Computed values

vdW-DF-cx predicts that a neutral vacant sulfur site (VS) (next to 3 Hf) in HfZrS4 (P-3m1, no. 164) (biaxial ε∥ = +1.5% on (0001), 24 atoms/cell) (remark: doubtful: the moment doesn't fit the electron count, so bands are partly filled on this k-mesh) has a computed widest gap near the Fermi level of 0.523 eV and a computed gap between filled and empty levels of 0.000 eV. As measured, OsSi (P213) has a band gap of 0.34 eV (cubic). HSE gives FeSi-type OsSi (P2_13, no. 198) a computed widest gap near the Fermi level of 1.248 eV and a computed gap between filled and empty levels of 1.248 eV. GGA-PBE gives a neutral vacant nitrogen site (VN) (site 1 of 8) in Sn2HfGeSi2N8 (Pm, no. 6) (28-site supercell) a computed widest gap near the Fermi level of 0.984 eV and a computed gap between filled and empty levels of 0.000 eV. PBE0@PBE predicts that Ge5SiN8 (I-4) has a computed widest gap near the Fermi level of 4.508 eV and a computed gap between filled and empty levels of 4.508 eV. Experiment gives In3AlP4 (alloy, P63mc) a band gap of 2.05 eV (nanostructure, 300 K, cathodoluminescence). GGA-PBE gives a neutral oxygen interstitial defect (O_i) in In3AlP4 (P-4m2, no. 115) (32-site supercell) a computed widest gap near the Fermi level of 1.039 eV and a computed gap between filled and empty levels of 1.039 eV. HSE predicts that TiSiC2 (R3m) (under -1% of biaxial strain in the (0001) plane (on the ordered crystal's own axes)) has a computed widest gap near the Fermi level of 2.154 eV and a computed gap between filled and empty levels of 2.154 eV. When undoped InGaZnO4 (R-3m) is measured, the band gap is 3.27 eV (powder, optical gap). r2SCAN+D4 predicts that a neutral zinc-on-indium antisite defect (ZnIn) in InGaZnO4 (Imma, no. 74) (28-site supercell) has a computed widest gap near the Fermi level of 1.967 eV and a computed gap between filled and empty levels of 0.000 eV. PBE+D4 gives a neutral H interstitial in Ga4TeSeS2 (P3m1) (32-atom cell) a computed widest gap near the Fermi level of 0.249 eV and a computed gap between filled and empty levels of 0.000 eV. GGA-PBEsol gives Hf2PtNiGe2 (P-4m2) a computed widest gap near the Fermi level of 0.273 eV and a computed gap between filled and empty levels of 0.273 eV. HSE gives aluminum incorporated on the cobalt sublattice (AlCo) in rutile CoF2 (-1.6% biaxial strain in the (001) plane, 1/8 doping) (remark: doubtful) a computed widest gap near the Fermi level of 1.740 eV. HSE predicts that selenium incorporated on the bromine sublattice (SeBr) in RbKBrI (R3m, no. 160) (1/7 substitution) has a computed widest gap near the Fermi level of 3.003 eV, a computed gap between filled and empty levels of 1.619 eV, a net spin moment of the cell of 1 μB and a largest spin moment on one atom of 0.515 μB. HSE06@PBE predicts that SnSi3 (P-4m2, no. 115) has a computed widest gap near the Fermi level of 0.728 eV and a computed gap between filled and empty levels of 0.728 eV. When In0.5Ga0.5N (alloy, wurtzite, P63mc) is measured, the band gap is 1.75 eV (film, 295 K, optical absorption). HSE06@PBE predicts that a neutral nitrogen-on-gallium antisite defect (NGa) in InGaN2 (P3m1, no. 156) (36-site supercell) has a computed widest gap near the Fermi level of 1.087 eV and a computed gap between filled and empty levels of 1.087 eV. HSE06@PBE gives a neutral O vacancy (site 3 of 4) in LaYNb2O8 (C2) (24-atom cell) a computed widest gap near the Fermi level of 3.578 eV and a computed gap between filled and empty levels of 1.972 eV. PBE+D3(BJ) predicts that a neutral oxygen interstitial defect (O_i) in In3GaTeSe3 (P3m1, no. 156) (32-site supercell) has a computed widest gap near the Fermi level of 0.482 eV and a computed gap between filled and empty levels of 0.482 eV. GGA-PBE predicts that a neutral vacant oxygen site (VO) (site 1 of 3) in Hf3SnO8 (Immm, no. 71) (24-site supercell) has a computed widest gap near the Fermi level of 1.933 eV and a computed gap between filled and empty levels of 1.933 eV. r²SCAN gives ScGe2SbSe5 (P3m1, no. 156) a computed widest gap near the Fermi level of 0.700 eV and a computed gap between filled and empty levels of 0.700 eV. r2SCAN+rVV10 predicts that S substituting for Se (site 2 of 2) in AlSe (P-6m2) (1 in 16) has a computed widest gap near the Fermi level of 1.497 eV and a computed gap between filled and empty levels of 1.497 eV. In the lab, MgZn2O3 (alloy, P63mc) shows a band gap of 3.99 eV (film, optical transmission). GGA-PBE gives a neutral vacant magnesium site (VMg) (site 1 of 2) in MgZn2O3 (P1, no. 1) (24-site supercell) a computed widest gap near the Fermi level of 1.445 eV and a computed gap between filled and empty levels of 0.000 eV. PBE0@PBE predicts that Cl substituting for F in Rb2SiF6 (Fm-3m) (1 in 24) has a computed widest gap near the Fermi level of 8.516 eV and a computed gap between filled and empty levels of 8.516 eV. revTPSS predicts that ScAl3O6 (R3, no. 146) has a computed widest gap near the Fermi level of 5.313 eV and a computed gap between filled and empty levels of 5.313 eV. HSE06@PBE predicts that Mg3ZnTe4 (P-43m, no. 215) has a computed widest gap near the Fermi level of 2.599 eV and a computed gap between filled and empty levels of 2.599 eV. HSE06@PBE predicts that a neutral aluminum-on-gallium antisite defect (AlGa) (site 1 of 3) in InGa3Al2N6 (Cm, no. 8) (24-site supercell) has a computed widest gap near the Fermi level of 2.905 eV and a computed gap between filled and empty levels of 2.905 eV. PBE0@PBE gives carbon incorporated on the nitrogen sublattice (CN) (site 3 of 8) in GeSi5N8 (Pm, no. 6) (1/16 substitution) a computed widest gap near the Fermi level of 2.906 eV, a computed gap between filled and empty levels of 2.783 eV, a net spin moment of the cell of 1 μB and a largest spin moment on one atom of 0.234 μB.